DFT results

DFT (PBEsol) predicts that MgZn5O6 in No. 164 (+0.5% [0001] uniaxial strain) has a lowest Γ-point phonon frequency excluding acoustic modes (imaginary reported as negative) of 64.96 cm-1. PET-OMAD-S (machine-learned potential) predicts that MgSc2O4 in No. 74 has a lowest Γ-point phonon frequency excluding acoustic modes (imaginary reported as negative) of 165.0 cm-1, an isotropic average of the lattice thermal conductivity tensor at room temperature of 15.72 W/mK and a lattice thermal conductivity (κxx + κyy + κzz)/3 at room temperature with one isotope per element of 15.81 W/mK. HSE06 hybrid DFT gives CdSrMgMoO6 in F-43m a calculated bandgap energy of 1.87 eV. r2SCAN meta-GGA gives LiInC in F-43m a calculated bandgap energy of 0.35 eV. PET-OMAD-S (machine-learned potential) predicts that tetragonal PtO has a cell volume per atom of 12.7 Å³ per atom. As measured, PtO (P42/mmc) has a volume of 12.34 Å³/atom (diffraction). MACE-MPA-0 (machine-learned potential) predicts that BSi2As in I-42d has a heat of formation of 0.05 eV per atom. DFT-LDA gives RbAu3Te2 in No. 164 (remark: doubtful: it relaxed to a cell whose proportions differ from the given one's by over 8%) an electron band mass of 0.73 m_e. r2SCAN meta-GGA predicts that Pb2SnSSe2 in No. 44 has a cell volume per atom of 28.0 Å³ per atom. PET-MAD-S 1.6+D3(BJ) (machine-learned potential) gives YHBrI in No. 186 a cell volume per atom of 24.1 Å³ per atom. PET-MAD-S 1.6 (machine-learned potential) gives SrMg6Y in No. 123 a cell volume per atom of 27.6 Å³ per atom. BEEF-vdW predicts that FeC2N2S2 in P-1 has a maximum local spin moment of 1.975 μ_B. As measured, FeC2N2S2 (C2/m) has an ordered moment of 4.95 μB (for Fe, 10 K, neutron powder diffraction). DFT-LDA predicts that SrCuCl4 in I4/mcm (remark: not the ground state) has a maximum local spin moment of 0.410 μ_B. r2SCAN meta-GGA gives Ca2CuZn3 in No. 166 a D(E) averaged from about 0.2 eV below to about 0.2 eV above EF of 0.506 states/eV per atom, a Drude plasma energy ħω_p averaged over directions of 5.861 eV, a basal-plane Drude plasma energy ħω_p of 6.100 eV, a c-axis Drude plasma frequency of 5.350 eV, a product of resistivity and electron mean free path, averaged over directions of 11.22 10⁻¹⁶ Ω m² and a resistivity–mean free path product in the basal plane of 10.27 10⁻¹⁶ Ω m². HSE06 hybrid DFT predicts that ordered Sn0.5Ge0.25Si0.25 in No. 156 (+1.5% biaxial (11-20) strain at constant perpendicular cell length) has a D(E) averaged from about 0.2 eV below to about 0.2 eV above EF of 0.136 states/eV per atom. vdW-DF-cx gives Co3PtN in Pm-3m (-1% biaxial strain in the (001) plane) a net magnetic moment μ of 0.99 Bohr magnetons per atom. r2SCAN meta-GGA predicts that ZrV3C4 in Pmm2 has a heat of formation of -0.13 eV per atom. r2SCAN meta-GGA gives Ca2AuCuP2 in No. 187 (+1% isotropic strain within the (10-10) plane) (remark: without LO-TO splitting) an ω_max(Γ) of 283 cm-1. HSE06 hybrid DFT gives CaYZn4 in Immm a cell volume per atom of 21.3 Å³ per atom. r2SCAN meta-GGA gives rutile GeO2 in No. 136 (-1% [001] uniaxial strain) a mean transverse normal strain of 0.339 %. r2SCAN meta-GGA predicts that TiV3 in P4/mmm has a calculated bandgap energy of 0.00 eV. TASK gives K3PS4 in I-43m an electron band mass of 0.85 m_e. PET-OMat-S (machine-learned potential) predicts that Li2HgSnSeTe3 in No. 8 (uniaxial [010] strain of +2.4%, laterally clamped) has an E_strained − E_unstrained of 2.745 meV per atom and a σ (uniaxial, tension positive) of 1.108 GPa. r2SCAN meta-GGA predicts that IrSn in No. 63 has a cell volume per atom of 19.4 Å³ per atom. When IrSn (P63/mmc) is measured, the volume is 19.05 Å³/atom (diffraction). r2SCAN meta-GGA predicts that VSi2 in No. 180 (at the lattice parameters of HfSi2) (remark: without LO-TO splitting) has an ω_max(Γ) of 277 cm-1. HISS predicts that BaCa3Ge8 in R32 has a cell volume per atom of 24.6 Å³ per atom. HSE06 hybrid DFT predicts that ordered Sc0.75Al0.25N in No. 65 has a calculated bandgap energy of 1.31 eV. DD-r2SCANH predicts that α-Cs3Sb2Cl9 in P-3m1 has a calculated minimum vertical band gap of 4.215 eV. As measured, Cs3Sb2Cl9 (orthorhombic beta phase, Pnma) has an optical gap of 2.86 eV (UV-vis absorption). r2SCAN+D3(BJ)-ATM gives CaZnVO4 in Imma (remark: doubtful: the cell and its end members may not have kept one structure) a mixing energy relative to Ca2VO4 and Zn2VO4 in the Fd-3m structure of 9.570 meV per atom. r2SCAN+rVV10 predicts that GeSc2SeTe3 in No. 160 has a D(E) averaged from about 0.2 eV below to about 0.2 eV above EF of 0.107 states/eV per atom. r2SCAN+D3(BJ)-ATM gives Sr2LaTaSe6 in R-3 a lowest Γ-point phonon frequency excluding acoustic modes (imaginary reported as negative) of 40.49 cm-1. GAM predicts that stannite-type Cu2CdSnTe4 (remark: without LO-TO splitting) has an ω_max(Γ) of 166 cm-1. Measurements on Cu2CdSnTe4 (I-42m) find a highest zone-centre phonon of 196 cm⁻¹ (powder, Raman). PET-OMAD-S (machine-learned potential) gives Ge a B0 of 63 GPa. In the lab, Ge (Fd-3m) shows a bulk modulus of 75 GPa (diamond, 300 K).